First-principles data

AgAuS (space group Cmcm) by HSE06 → computed minimum direct energy gap 1.96 eV, computed fundamental gap including spin–orbit effects 1.14 eV
cubic K2CaMgH6 (space group Fm-3m) by HSE06 → computed minimum direct energy gap 4.39 eV
RbIn(SeO3)2 (space group P-3m1) by HSE06 → computed minimum direct energy gap 4.96 eV, crystallographic density Dx 3.70 g/cm³, decomposition energy (negative if stable) 134 meV atom⁻¹
NaCu2SbS4 (space group I-42m) by HSE06 → computed minimum direct energy gap 1.39 eV
Na2LiBN2 (space group I4/mmm) by HSE06 → computed minimum direct energy gap 3.21 eV, crystallographic density Dx 1.90 g/cm³, decomposition energy (negative if stable) 116 meV atom⁻¹
tetragonal AcZnAsO (space group P4/nmm) by HSE06 → computed minimum direct energy gap 1.10 eV
rhombohedral Bi2Se3 (space group R-3m) by r²SCAN+rVV10 → computed minimum direct energy gap 0.62 eV [observed: band gap = 0.3 eV (rhombohedral, single crystal)]
orthorhombic Rb2TeS2 (space group Imm2) by HSE06 → computed minimum direct energy gap 1.82 eV
rhombohedral AuICl2 (space group R3m) by r²SCAN+D4 → computed minimum direct energy gap 1.45 eV
BaPtH4 (space group C2/c) by HSE06 → computed minimum direct energy gap 3.89 eV
Li4WO5 (space group P-1) by HSE06 → computed minimum direct energy gap 5.11 eV, computed fundamental gap including spin–orbit effects 5.02 eV [observed: optical gap = 4.12 eV (powder, absorption onset in UV-Vis diffuse reflectance), band gap = 4.12 eV (powder, UV-Vis diffuse reflectance)]
orthorhombic CaSnO3 (space group Cmcm) by HSE06 → computed minimum direct energy gap 4.33 eV